Simulation summary

Formula & Space group & Case & Functional & Volume [Å³ per atom] & expt. \\
\hline
tetragonal Ba$_2$SnTiO$_6$ & No. 123 & at 4 GPa & GGA-PBE & 13.6 & - \\
rhombohedral PbSiF$_6$ & No. 148 & +0.5% biaxial strain parallel to (10-10) & DFT-LDA & 12.6 & - \\
monoclinic PdNi$_3$Ge$_4$ & No. 6 & - & GGA-PBE & 14.7 & - \\
α-quartz SiO$_2$ & No. 154 & +3% [0001] uniaxial strain & PET-MAD-S 1.6 (machine-learned potential) & 12.9 & unstrained SiO2 (P3221): volume 12.56 Å³/atom (298 K, diffraction) \\